Computed values

[PBE0@PBE] Ga1 In1 Se2 (P3m1, no. 156), isolated sheet, 3 layers thick (remark: doubtful): valence band maximum below the vacuum level = 5.79 eV
[DFT-r2SCAN] stishovite (SiO2) (P42/mnm), (110) surface, 11.9 Å film: valence band maximum below the vacuum level = 8.32 eV [experiment: SiO2 (amorphous): ionisation energy = 9.4 eV]
[rev-vdW-DF2] r-boron nitride (R3m, no. 160), isolated sheet, 1L: valence band maximum below the vacuum level = 5.98 eV
[DFT-HSE06] bismuth(III) iodide (BiI₃) (P-31m, no. 162), isolated sheet, 2 layers thick: valence band maximum below the vacuum level = 6.96 eV [experiment: BiI3 (R-3): ionisation energy = 6 eV (film, ultraviolet photoelectron spectroscopy)]
[DFT-r2SCAN] Cd2SeTe (P3m1), (11-20) surface, 6.7 Å film: valence band maximum below the vacuum level = 5.85 eV
[HSE06@PBE] Ga1 In1 O3 (R-3, no. 148), (0001) surface, slab thickness = 18.6 Å: valence band maximum below the vacuum level = 7.36 eV
[DFT-HSE06] hexagonal trilithium phosphide (P6₃/mmc, no. 194), (10-10) surface, slab thickness = 10.9 Å: valence band maximum below the vacuum level = 4.10 eV
[r²SCAN+D4] Sb2S3 (Pnma), sheet, 2 layers: valence band maximum below the vacuum level = 5.51 eV
[DFT-PBEsol] Ga2InAsSb2 (P3m1), (11-20) surface, 4.3 Å film: valence band maximum below the vacuum level = 4.97 eV
[DFT (LDA)] As1 Mg2 Na2 Sb1 (Pmma, no. 51), (110) surface, slab thickness = 4.5 Å: valence band maximum below the vacuum level = 3.93 eV
[DFT-PBE] Hf1 S2 Se2 Zr1, isolated sheet: valence band maximum below the vacuum level = 5.69 eV
[DFT (LDA)] H1 Si3, isolated sheet, Br substitution at the outermost H sites: valence band maximum below the vacuum level = 5.28 eV
[PBE+D3] As1 Ga4 P2 Sb1 (R3m, no. 160), (11-20) surface, slab thickness = 6.1 Å: valence band maximum below the vacuum level = 4.99 eV
[DFT-PBE] Al4GeO8 (C2/m), (001) surface, 15.2 Å film: valence band maximum below the vacuum level = 6.58 eV
[HSE06@PBE] barium tellurite (BaTeO₃) (P2₁/m, no. 11), (001) surface, slab thickness = 20.3 Å: valence band maximum below the vacuum level = 5.96 eV
[HSE06@PBE] Al2CS (P3m1), (11-20) surface, 6.9 Å film: valence band maximum below the vacuum level = 5.43 eV
[rev-vdW-DF2] 1T-germanium(II) iodide, isolated sheet, 2 layers thick: valence band maximum below the vacuum level = 6.06 eV
[DFT-PBEsol] β-BaZn2As2 (I4/mmm), (101) surface, 7.8 Å film: valence band maximum below the vacuum level = 4.49 eV
[r²SCAN+D4] Bi4 Sb2 Te9, Bi_{Sb}⁰ in a sheet, 30-site supercell: valence band maximum below the vacuum level = 5.39 eV
[DFT-PBE] zirconium disulphide (ZrS₂) (P2₁/c, no. 14), (001) surface, slab thickness = 6.2 Å: valence band maximum below the vacuum level = 6.35 eV [experiment: ZrS2 (P-3m1): ionisation energy = 6.9 eV (single crystal, (001) face, photoemission threshold)]
[r²SCAN+D3(BJ)] Al1 In1 O4 Zn1 (R3m, no. 160), (11-20) surface, slab thickness = 4.9 Å: valence band maximum below the vacuum level = 5.85 eV
[revPBE] F1 H1 Tl2, isolated sheet (remark: doubtful): valence band maximum below the vacuum level = 4.62 eV
[DFT-PBE] As1 Bi1 Ga1 In1 (R3m, no. 160), (11-20) surface, slab thickness = 8.9 Å: valence band maximum below the vacuum level = 4.46 eV
[DFT-PBE] Co1 Mo1 Si1 (F-43m, no. 216), (110) surface, slab thickness = 7.8 Å: valence band maximum below the vacuum level = 4.76 eV
[r²SCAN+D3(BJ)] Cu2 In1 O4 Sc1 (P-3m1, no. 164), (11-20) surface, slab thickness = 8.1 Å: valence band maximum below the vacuum level = 4.31 eV
[DFT-PBEsol] Al3 As4 In1 (Cm, no. 8), (010) surface, slab thickness = 6.1 Å: valence band maximum below the vacuum level = 5.39 eV
[LAK] wurtzite aluminum monophosphide, (10-10) surface, slab thickness = 16.8 Å: valence band maximum below the vacuum level = 6.09 eV
[DFT-PBEsol] Mg1 Nb1 O6 Ta1 (P-42₁m, no. 113), (100) surface, slab thickness = 9.5 Å: valence band maximum below the vacuum level = 7.99 eV
[DFT-r2SCAN] platinum disulphide (PtS₂), isolated sheet: valence band maximum below the vacuum level = 6.64 eV
[DFT-r2SCAN] In2AlAs2Sb (Imm2), (010) surface, 4.3 Å film: valence band maximum below the vacuum level = 4.91 eV
[PBE0@PBE] SiGe2N4 (P21/m), (010) surface, 6.0 Å film: valence band maximum below the vacuum level = 7.44 eV
[DFT (LDA)] Cd1 P1 Se3 (R-3, no. 148), isolated sheet, 2 layers thick: valence band maximum below the vacuum level = 5.85 eV